Simulation summary

Crystal & Space group & System & Functional & Calculated lowest direct band-gap energy E$_{dir}$ [eV] & experimental value \\
\hline
barium calcium tungstate (Ba$_2$CaWO$_6$) & I4/m & biaxially strained by +2.4% in the (110) plane, cell otherwise fixed & PBE & 2.770 & unstrained Ba2CaWO6 (I4/m): band gap = 3.6 eV (powder, diffuse reflectance) \\
β-platinum(II) iodide & - & applied [100]–[010] shear of +3% & PBE0@PBE & 2.389 & - \\
ordered CuIn$_{0.5}$Al$_{0.5}$O$_2$ & C2/m & - & HSE06 & 2.787 & - \\
BiO$_6$Pb$_2$Ta & Pmm2 & external pressure of 1.5 GPa & HSE06@PBE & 2.429 & - \\